Computed values

ZrMoSn$_2$S$_8$ in No. 12 | r2SCAN+D3(BJ)-ATM+SOC | average DOS within approximately ±0.4 eV of the Fermi level 0.432 states/eV per atom
Sn$_3$CdZn$_2$O$_6$ in No. 156 | PBEsol+D3 | average DOS within approximately ±0.4 eV of the Fermi level 0.177 states/eV per atom
HfZrPt$_2$Se$_4$Te$_4$ in No. 8 | r2SCAN+D3(BJ) | average DOS within approximately ±0.4 eV of the Fermi level 0.183 states/eV per atom | max. Γ phonon freq. (computed cell) 228.9 1/cm | E$_{mix}$ (ref. HfPtSe$_2$Te$_2$ and ZrPtSe$_2$Te$_2$, both P3m1) 0.112 meV atom⁻¹
Cd$_3$FeCu$_2$O$_6$ in No. 12 | HSE06 | average DOS within approximately ±0.4 eV of the Fermi level 0.023 states/eV per atom | degree of spin polarisation around E$_F$ 97.14 % | largest atomic spin magnetic moment 3.573 μ_B
BaLaZn$_2$In$_2$ in No. 164 | HSE12 | average DOS within approximately ±0.4 eV of the Fermi level 0.318 states/eV per atom | Hill-averaged shear modulus G$_H$ 29.02 GPa | Young's modulus (Voigt–Reuss–Hill average) 70.57 GPa | max. Γ phonon freq. (computed cell) 163.6 1/cm | Hill-averaged Poisson ratio 0.216 | polycrystalline P-wave velocity 3.626 km s⁻¹
In$_5$AlN$_3$P$_3$ in No. 156, +5.4% shear deformation between [0001] and [1$\bar{1}$00] | HSE06 | average DOS within approximately ±0.4 eV of the Fermi level 0.038 states/eV per atom | strain energy 6.021 meV atom⁻¹ | shear stress component 1.845 GPa
V$_4$PdPt in No. 10 | vdW-DF-cx | average DOS within approximately ±0.4 eV of the Fermi level 1.040 states/eV per atom
Ag$_2$TiInO$_4$ in No. 12 | PBEsol+SOC (remark: not the ground state) | average DOS within approximately ±0.4 eV of the Fermi level 0.406 states/eV per atom | largest atomic spin magnetic moment 0.471 μ_B | largest magnitude of the atomic orbital moment μ$_L$ 0.023 μ_B
Mg$_3$Mo$_2$WRh$_6$ in No. 65 | r²SCAN | average DOS within approximately ±0.4 eV of the Fermi level 0.585 states/eV per atom | max. Γ phonon freq. (computed cell) 337.5 1/cm | E$_{mix}$ (ref. MgWRh$_2$ and MgMoRh$_2$, both P4/mmm) -2.666 meV atom⁻¹
La$_6$CuNi$_3$ in No. 38 | PBEsol | average DOS within approximately ±0.4 eV of the Fermi level 1.150 states/eV per atom | max. Γ phonon freq. (computed cell) 122.1 1/cm
MnB$_2$ in No. 194 | r2SCAN+rVV10 | average DOS within approximately ±0.4 eV of the Fermi level 0.396 states/eV per atom | degree of spin polarisation around E$_F$ 25.21 % | largest atomic spin magnetic moment 1.965 μ_B [lab value: MnB2 (P6/mmm): ordered moment = 2.6 μB (for Mn, by neutron diffraction)]
WMoCuAl$_9$ in No. 149 | MS0 | average DOS within approximately ±0.4 eV of the Fermi level 0.449 states/eV per atom
Ti3Fe6InGa2 in Immm | PBEsol | average DOS within approximately ±0.4 eV of the Fermi level 0.913 states/eV per atom | degree of spin polarisation around E$_F$ -53.41 % | Hill-averaged shear modulus G$_H$ 104.1 GPa | Young's modulus (Voigt–Reuss–Hill average) 266.3 GPa | max. Γ phonon freq. (computed cell) 295.4 1/cm | largest atomic spin magnetic moment 0.736 μ_B
Ir$_2$Co$_4$AlGa$_5$ in No. 139 | vdW-DF2 | average DOS within approximately ±0.4 eV of the Fermi level 0.453 states/eV per atom | degree of spin polarisation around E$_F$ 15.30 % | largest atomic spin magnetic moment 0.333 μ_B
AlB2 in P6/mmm | M11-L | average DOS within approximately ±0.4 eV of the Fermi level 0.120 states/eV per atom
ordered Mg$_{0.5}$Zn$_{0.5}$Zr$_2$ in No. 123 | r²SCAN (remark: doubtful: it relaxed to a cell whose proportions differ from the given one's by over 8%) | average DOS within approximately ±0.4 eV of the Fermi level 0.840 states/eV per atom